Simulation summary

| formula | symmetry | system | method | result | lab value |
|---|---|---|---|---|---|
| YAlGeTe | P-3m1 | - | r²SCAN | phonon-limited resistivity at room temperature along the most conductive direction (r2SCAN) 107.25 micro-ohm cm; resistivity ratio of the least conductive to the most conductive direction at the r2SCAN level 2.53; ρ<sub>ph</sub>(77 K) from Ziman's formula with r2SCAN 21.36 micro-ohm cm; phonon-limited temperature coefficient of resistivity α (r2SCAN, 300 K) 0.368 % per K; electron transport lifetime τ<sub>tr</sub> at room temperature (Drude model, r2SCAN) 15.4 fs; ħω_p (r²SCAN) 1.54 eV | - |
| La<sub>2</sub>NiHfO<sub>6</sub> | P2<sub>1</sub>/c | - | r²SCAN | ρ 7.79 g cm⁻³; energy relative to competing phases 12 meV atom⁻¹; cohesive energy per atom 6.85 eV atom⁻¹ | - |
| wurtzite aluminum antimonide | P6<sub>3</sub>mc | - | r2SCAN+rVV10 | mean atomic volume 29.2 Å³ per atom | AlSb (F-43m): volume = 28.86 Å³/atom (diffraction) |
| Ni15InAlSi7O32 | Cm | - | r2SCAN+U | ΔH<sub>f</sub> -2.06 eV atom⁻¹ | - |
| Be4TeSe3 | P3m1 | - | r2SCAN+rVV10 | ρ 4.52 g cm⁻³; energy relative to competing phases 43 meV atom⁻¹; cohesive energy per atom 4.05 eV atom⁻¹ | - |
| Zr<sub>5</sub>Sb<sub>4</sub> | P6<sub>3</sub>/mcm | - | r²SCAN | modulus of elasticity in shear 51 GPa; tensile modulus 133 GPa | - |
| MgNiInTaO<sub>6</sub> | R3 | - | HSE | computed energy gap 4.79 eV | - |
| Ti2N | P-3m1 | - | r²SCAN | ΔH<sub>f</sub> -1.43 eV atom⁻¹ | Ti2N (P42/mnm): formation enthalpy = -397.4 kJ/mol (handbook value quoted as experimental) |
| RbCuGaSb2O8 | P42/m | - | r2SCAN, with faces that a learned potential relaxed and DFT didn't | E<sub>f</sub> (5 nm NP, from slabs relaxed by MLIP, not DFT) -1.517 eV atom⁻¹ | - |
| LuFeB2 | Pnma | (011) surface | r²SCAN | E<sub>vac</sub> − E<sub>F</sub> 2.62 eV | - |
| CaN7 | Fmmm | - | r²SCAN | mean atomic volume 21.1 Å³ per atom | - |
| ZnSbO<sub>3</sub>F | P-1 | (010)-oriented surface | r2SCAN+rVV10 | E<sub>vac</sub> − E<sub>CBM</sub> (semilocal DFT) 5.92 eV; semilocal ionization energy 7.89 eV | - |